First-principles data

In experiments on AgAlO2 (3-layer polytype, R-3m), the highest zone-centre phonon is 711 cm⁻¹ (powder, Raman).
Task: estimate the HSE06 result for AgAlO2 (Pna21) (remark: without LO-TO splitting).
Answer: highest phonon wavenumber at q = 0 (without LO–TO splitting) 866 cm⁻¹

Q: What does PET-OMat-S (machine-learned potential) give for HfRu2In (P4/mmm) (remark: without LO-TO splitting)?
A: The highest phonon wavenumber at q = 0 (without LO–TO splitting) is 225 cm⁻¹.